Calculated properties

Compound	Symmetry	Case	Functional	Remark	Result	expt.
HfN	P6_3/mmc, #194	-	vdW-DF-C09	-	density of states within about 0.2 eV of the Fermi level 0.258 states/eV per atom	-
LiBiO3	R-3c, #167	-	DFT-PBEsol	-	lowest optical phonon at the zone centre (negative if imaginary) -172.2 cm⁻¹	-
TiSiC2	P6_3mc, #186	-	DFT-HSE06	-	computed smallest direct gap 2.058 eV	-
ZnTe	F-43m	-	PET-MAD-S 1.6 (machine-learned potential)	-	bulk modulus 47 GPa	bulk modulus 51 GPa
Li2ZnCrF7	Ima2, #46	-	PBE+U	-	net moment 0.27 μB/atom	-
Cd3ZnS4	P3m1, #156	under biaxial strain of +2.4% in the (0001) plane	Stillinger-Weber (force field)	-	energy relative to the unstrained cell 12.01 meV/atom; mean in-plane stress, positive in tension 3.320 GPa	-
A15 V3Sn	Pm-3n	-	SevenNet-0 (machine-learned potential)	-	energy of formation -0.06 eV/atom	formation enthalpy -66.9 kJ/mol (cubic, 298 K)
GeSi5N8	Pm	-4.5% biaxial strain in the (001) plane	DFT (LDA)	-	computed smallest direct gap 3.983 eV	-
InGaAsSb	Pmm2	+0.8% biaxial strain in the (100) plane	PET-OMat-S (machine-learned potential)	-	volume 30.2 Å³/atom	-
InGaO3	R32, #155	-	PBE0@PBE	-	computed smallest direct gap 4.080 eV	InGaO3 (β-Ga2O3 type, C2/m): band gap 3.3 eV (approximate)
SrO	P4/nmm, #129	-	PBE+D3(BJ)	-	mean electron mass 0.38 m_e	SrO (Fm-3m): electron mass 0.77 m_e (polaron, Hall mobility)
HfNbCr2Mo4	P4/mmm, #123	under uniaxial strain of +2% in the [001] direction	DFT-r2SCAN	-	lattice constant a 4.399 Å; lattice constant c 6.390 Å; density 10.19 g/cm³; mean distance to the nearest neighbour 2.709 Å; shortest distance from Nb to its first shell of neighbours 2.699 Å; longest distance from Nb to its first shell of neighbours 2.699 Å	-
Sm3Co11B4	P6/mmm	-	DFT-PBE	4f levels left out	computed gap between filled and empty bands at the mesh's k-points, which can be wider than the band gap (0 if under 0.1 eV) 0.00 eV	-
GdZr2F11	Ibam	-	PBE+U	-	largest spin moment on one atom 6.830 μB	-
HfZr2VN4	Pmm2	spins ferromagnetic	DFT-PBE	-	net moment 0.18 μB/atom	-
Ta3W2Ru5	P2/m, #10	under biaxial strain of +1% in the (001) plane	DFT-PBE	-	lattice constant a 7.037 Å; lattice constant b 3.031 Å; lattice constant c 7.471 Å; density 14.89 g/cm³; mean distance to the nearest neighbour 2.641 Å; shortest distance from Ru to its first shell of neighbours 2.621 Å	-